Computed values

With DFT (LDA), we obtain for the (100) surface of TiIrO4 (Cmmm) (6.4 Å film) a density of states within about 0.2 eV of the Fermi energy of 0.483 states/eV per atom.
With DFT-PBEsol, we obtain for MnP (Pnma) a density of states within about 0.2 eV of the Fermi energy of 0.624 states/eV per atom, an electron spin polarization in an energy window around EF of -23.00 % and a largest local spin magnetic moment μ_spin of 1.308 Bohr magnetons. In experiments on it, the ordered moment is 1.29 μB (for Mn, roughly, in the ferromagnetic phase).